optPBE-vdW gives TiMnAu4 (C2/m, #12) a magnetic moment of 0.7 μ_B/atom.
r²SCAN predicts that Li2PtIn (F-43m) has a cell volume per atom of 16 Å^3/atom.
LDA predicts that SiC (Pnnm, #58) (6 GPa) has a computed electronic band gap of 0.2 eV. Measurements on SiC (6H, P63mc) at ambient pressure find a band gap of 3.03 eV (300 K).
HSE06 predicts that CuAl2-type Zr2Ni has an electronic density of states near the Fermi level (within about 0.2 eV) of 0.631 states/eV per atom.
HSE12s predicts that ScInAlGaN4 (Cm, #8) has a cell volume per atom of 10 Å^3/atom.
PBEsol predicts that LaNiO4 (P-1, #2) (ε_[001] = +1%, uniaxial) has an electronic density of states near the Fermi level (within about 0.2 eV) of 0.525 states/eV per atom, a degree of spin polarisation around EF of -78.21 %, a largest local magnetic moment (spin contribution) of 0.518 Bohr magnetons, a strain-induced change in total energy of 0.309 meV/atom and a uniaxial stress (tension positive) of 0.807 GPa.
PBE0+SOC gives Sr2TeI2 (R-3m) a computed electronic band gap of 4.0 eV.
r2SCAN+D3(BJ)-ATM gives In2ScAlAs4 (R3m, #160) a hole eff. mass (directional harmonic avg.) of 0.309 m₀.
r²SCAN predicts that ZnTaPt2 (Pmm2) has an electronic density of states near the Fermi level (within about 0.2 eV) of 0.534 states/eV per atom, a Fermi velocity averaged over the Fermi surface of 5.026 10⁵ m/s, a directionally averaged bare plasma frequency of 5.351 eV and a ρ0λ averaged over transport directions of 10.03 10⁻¹⁶ Ω m².
r²SCAN predicts that CsAuF6 (R-3) (-3% biaxial strain in the (10-10) plane) has a strain-induced change in total energy of 3.779 meV/atom and an avg. in-plane stress (+ = tension) of -1.204 GPa.
GLLB-SC gives Sr2PtSe (P4/mmm, #123) an electron band mass of 0.26 m₀.
r²SCAN gives MgRuGa (Cmcm) an a of 4.395 Å, a lattice parameter b of 9.570 Å, a c of 4.479 Å, a mass density of 6.879 g/cm³ and an average nearest-neighbour interatomic distance of 2.539 Å.
r²SCAN gives Zr3Pt6Fe2Co (C2/m, #12) an electronic density of states near the Fermi level (within about 0.4 eV) of 0.504 states/eV per atom, a degree of spin polarisation around EF of -57.66 %, a Hill-averaged shear modulus GH of 94.44 GPa, a VRH Young's modulus of 244.1 GPa, a largest local magnetic moment (spin contribution) of 2.701 Bohr magnetons and a Poisson's ratio νH in the Hill approximation of 0.292.
r²SCAN gives NaYRuH6 (F-43m, #216) (under biaxial strain of -1.6% in the (111) plane) (remark: without LO-TO splitting) a highest optical phonon frequency at Γ of 1903 cm^-1.
r²SCAN predicts that NbAgCo4 (F-43m, #216) (remark: doubtful; without LO-TO splitting) has a highest optical phonon frequency at Γ of 352 cm^-1.
rVV10 predicts that Sc2H2IBr3 (P3m1, #156) has a lowest optical phonon frequency at Γ (imaginary shown as negative) of 18.90 cm^-1.
HISS predicts that HfRhPdSn (F-43m, #216) has a cell volume per atom of 17 Å^3/atom.
r²SCAN predicts that LiLaNI (R3m, #160) (remark: doubtful) has an electron band mass of 0.88 m₀.
r2SCAN+SOC gives CuZn2Si (Pmm2, #25) (at the lattice parameters of CuZn2Al) an electronic density of states near the Fermi level (within about 0.2 eV) of 0.322 states/eV per atom.
HSE06 gives Sc2ZnAl (P4/mmm, #123) (+3% equibiaxial strain in (110), other strain components zero) a computed electronic band gap of 0.0 eV.
r²SCAN predicts that Rb2Na2SeTe (P4mm) has an ε(0) of 8.
optB88-vdW predicts that La3RuSb (Pm-3m, #221) has a lowest optical phonon frequency at Γ (imaginary shown as negative) of 24.33 cm^-1.
SCAN predicts that HfZrMoZn (P4mm, #99) has a formation energy of -0.2 eV atom⁻¹.
r2SCAN+rVV10 gives SnPtS2Se2 (P-3m1) (+1% biaxial strain in the (0001) plane) a strain-induced change in total energy of 2.155 meV/atom and an avg. in-plane stress (+ = tension) of 1.524 GPa.
PET-OMat-S (machine-learned potential) predicts that CaSO4 (I41/amd, #141) has a cell volume per atom of 13 Å^3/atom. When CaSO4 (Cmcm) is measured, the volume is 12.76 Å³/atom (diffraction).
PET-MAD-S 1.6 (machine-learned potential) gives Sr2GeO4 (I4/mmm, #139) (under biaxial strain of +0.5% in the (001) plane) an orientation-averaged phonon thermal conductivity at 300 K of 8.751 W/(m K), a 300 K lattice thermal conductivity (LTC) transverse to the c axis of 9.412 W/(m K), a κL along the c axis at 300 K of 7.429 W/(m K) and a mean phonon thermal conductivity κph at 300 K, excluding phonon-isotope scattering of 8.804 W/(m K).
PBEsol gives Zr2Hf3Ir (R-3m, #166) a lowest optical phonon frequency at Γ (imaginary shown as negative) of 49.08 cm^-1, a basal-plane ρe-ph at 300 K of 58.34 μΩ-cm, a phonon-limited electrical resistivity ρc at 300 K of 37.31 μΩ-cm, a λe-ph of 0.515 and an electronic MFP λe (T = 300 K) of 3.194 nm.
PET-MAD-S 1.6 (machine-learned potential) gives YPdAu4 (R3m, #160) an elastic constant C44 of 42.81 GPa, a Poisson's ratio νH in the Hill approximation of 0.348, a polycrystalline P-wave velocity of 3.663 km s⁻¹, a polycrystalline transverse sound velocity of 1.767 km s⁻¹ and a θD from elastic constants of 221.4 K.
HSE06 gives Cd5Hg3S8 (P3m1, #156) (under biaxial strain of -2% in the (0001) plane) a computed electronic band gap of 1.2 eV.
PBEsol gives W3Fe (Fm-3m, #225) (remark: not the ground state) a lowest optical phonon frequency at Γ (imaginary shown as negative) of 155.0 cm^-1.
r²SCAN gives MgMn2Zn4O7 (R3m) (on the lattice of MgCd2Zn4O7) a magnetic moment of 0.7 μ_B/atom.
PBEsol predicts that MgHgO2 (R-3m) has a hole eff. mass (directional harmonic avg.) of 1.302 m₀, a Hill-averaged shear modulus GH of 27.91 GPa, a VRH Young's modulus of 76.89 GPa, an elastic constant C11 of 145.9 GPa and an elastic constant C12 of 49.40 GPa.